LDA run on Hf3Zr2Se10 (space group P-3m1), +1% biaxial strain in the (0001) plane (remark: doubtful: the gap is so narrow that the bands may be crossed or inverted) finished: computed band gap = 0.08 eV
WC run on dimercury diiodide (HgI) (space group F-43m) finished: computed band gap = 0.00 eV [expt.: HgI (I4/mmm): band gap = 2.37 eV (at 300 K, by optical absorption, on a single crystal)]
GGA-PBEsol run on H4Pb2CuO4Cl2 (space group P4mm) finished: computed band gap = 0.19 eV
PBEsol+D3(BJ) run on In2AlSb3 (space group P3m1) finished: computed band gap = 0.00 eV